Experiment gives CaO3Zr (Pnma) a bulk modulus of 154 GPa (GdFeO3-type perovskite, isothermal, from high-pressure compression).
Task: estimate the RPA result for orthorhombic perovskite CaO₃Zr (on the r2SCAN structure).
Answer: bulk modulus 165 GPa

Experiment gives Ca5FO12P3 (P63/m) a bulk modulus of 94 GPa (fluorapatite, mineral, ultrasonic).
Task: estimate the r²SCAN result for fluorapatite (Ca₅FO₁₂P₃).
Answer: bulk modulus 95 GPa

Experimentally, GaP (F-43m) has a bulk modulus of 88.3 GPa.
Q: What does PET-MAD, Reuss's bound at 300 K, on a structure that the potential relaxed and DFT didn't give for GaP?
A: The bulk modulus is 76 GPa.

Task: estimate the r2SCAN, Reuss's bound, as under hydrostatic pressure result for O₄SeTl₂ (space group Pnma).
Answer: bulk modulus 24 GPa

When SnO2 (P42/mnm) is measured, the bulk modulus is 212.3 GPa (cassiterite (rutile structure), 298 K, adiabatic).
Q: What does rVV10 give for rutile SnO2 (space group P42/mnm)?
A: The bulk modulus is 171 GPa.

Q: What does LAK give for tetragonal O₄PTb?
A: The bulk modulus is 154 GPa.

When InO4V (Cmcm) is measured, the bulk modulus is 69 GPa (CrVO4-type).
Task: estimate the PBE0 result for InO₄V (space group Cmcm).
Answer: bulk modulus 91 GPa

As measured, B2W (P63/mmc) has a bulk modulus of 349 GPa (powder, ultrasonic).
Q: What does rev-vdW-DF2 give for hP12-B₂W (space group P6₃/mmc)?
A: The bulk modulus is 326 GPa.

Experiment gives Cs (Im-3m) a bulk modulus of 2.1 GPa (corrected to 0 K and for zero-point phonon effects).
Q: What does r2SCAN+rVV10 give for Cs (space group Im-3m)?
A: The bulk modulus is 2 GPa.

Measurements on Al2Gd (Fd-3m) find a bulk modulus of 80 GPa.
Task: estimate the BLYP result for C15 Al₂Gd.
Answer: bulk modulus 66 GPa

In the lab, FeS2 (Pa-3) shows a bulk modulus of 143 GPa (pyrite, from single-crystal elastic constants).
Task: estimate the RPA result for pyrite FeS₂ (on the r2SCAN structure).
Answer: bulk modulus 158 GPa

Task: estimate the optB88-vdW result for Fe₅O₁₂Tb₃ (space group Ia-3d).
Answer: bulk modulus 157 GPa

Measurements on FeSO4·H2O (C2/c) find a bulk modulus of 45.2 GPa (high-pressure XRD).
Task: estimate the r2SCAN+U, Reuss's bound, as under hydrostatic pressure result for kieserite-type FeSO₄·H₂O.
Answer: bulk modulus 47 GPa

Task: estimate the r2SCANh result for B₄Li₂O₇ (space group I4₁cd).
Answer: bulk modulus 42 GPa

When BiMn2O5 (Pbam) is measured, the bulk modulus is 138 GPa (synchrotron powder XRD in diamond anvil cell).
Task: estimate the MS2, Reuss's bound, as under hydrostatic pressure result for mullite-type BiMn₂O₅.
Answer: bulk modulus 147 GPa

Q: What does optB88-vdW give for α-quartz-type AsGaO₄?
A: The bulk modulus is 38 GPa.

In experiments on La2O3 (P-3m1), the bulk modulus is 113 GPa (powder, high-pressure equation of state).
Task: estimate the PBE+D3, Reuss's bound, as under hydrostatic pressure result for hexagonal La₂O₃.
Answer: bulk modulus 113 GPa

As measured, C2SiTi3 (P63/mmc) has a bulk modulus of 187 GPa (polycrystal).
Q: What does HSE give for alpha-C₂SiTi₃?
A: The bulk modulus is 205 GPa.

Measurements on CoTi (Pm-3m) find a bulk modulus of 154 GPa.
Q: What does MS2 give for CsCl-type CoTi?
A: The bulk modulus is 168 GPa.

When O2Th (Fm-3m) is measured, the bulk modulus is 195.3 GPa.
Task: estimate the revTPSS result for O₂Th (space group Fm-3m).
Answer: bulk modulus 196 GPa

Experimentally, CMgO3 (R-3c) has a bulk modulus of 111 GPa (calcite-type rhombohedral, single crystal, single-crystal XRD under pressure).
Q: What does optB88-vdW, Reuss's bound, as under hydrostatic pressure give for calcite-type CMgO₃?
A: The bulk modulus is 108 GPa.

Task: estimate the GGA-PBE result for garnet-type Al₂Co₃O₁₂Si₃.
Answer: bulk modulus 159 GPa

In the lab, TiCr2 (P63/mmc) shows a bulk modulus of 159 GPa (C14).
Q: What does revPBE+D3 give for C14 TiCr2 (space group P63/mmc)?
A: The bulk modulus is 216 GPa.

Experimentally, La3S4 (I-43d) has a bulk modulus of 74 GPa.
Task: estimate the optB86b-vdW result for Th3P4-type La₃S₄.
Answer: bulk modulus 82 GPa

When LiN3 (C2/m) is measured, the bulk modulus is 19.1 GPa (equation of state).
Q: What does optB86b-vdW, Reuss's bound, as under hydrostatic pressure give for LiN₃ (space group C2/m)?
A: The bulk modulus is 34 GPa.

As measured, F4GdLi (I41/a) has a bulk modulus of 76 GPa (Birch-Murnaghan fit).
Task: estimate the BEEF-vdW result for scheelite F₄GdLi.
Answer: bulk modulus 72 GPa

In experiments on CMnO3 (R-3c), the bulk modulus is 107 GPa.
Task: estimate the GGA-PBEsol result for rhodochrosite (CMnO₃) (space group R-3c).
Answer: bulk modulus 108 GPa

Task: estimate the revTPSS result for eulytite (Bi₄O₁₂Si₃).
Answer: bulk modulus 62 GPa

As measured, Fe4O5 (Cmcm) has a bulk modulus of 185.7 GPa (high-pressure Fe4O5, X-ray diffraction under compression).
Q: What does RPBE give for Fe4O5 (space group Cmcm)?
A: The bulk modulus is 159 GPa.

Experiment gives Be4H2O9Si2 (Cmc21) a bulk modulus of 70 GPa (bertrandite, single crystal, isothermal, static compression).
Q: What does HSE06, Reuss's bound, as under hydrostatic pressure give for Be₄H₂O₉Si₂ (space group Cmc2₁)?
A: The bulk modulus is 76 GPa.

Experimentally, HoO4P (I41/amd) has a bulk modulus of 152 GPa (zircon, single crystal, 300 K, high-pressure single-crystal XRD).
Task: estimate the BLYP, Reuss's bound, as under hydrostatic pressure result for xenotime HoO₄P.
Answer: bulk modulus 126 GPa

In experiments on CW (P-6m2), the bulk modulus is 384 GPa (multi-anvil XRD equation of state).
Task: estimate the PBE+D3 result for hexagonal CW.
Answer: bulk modulus 402 GPa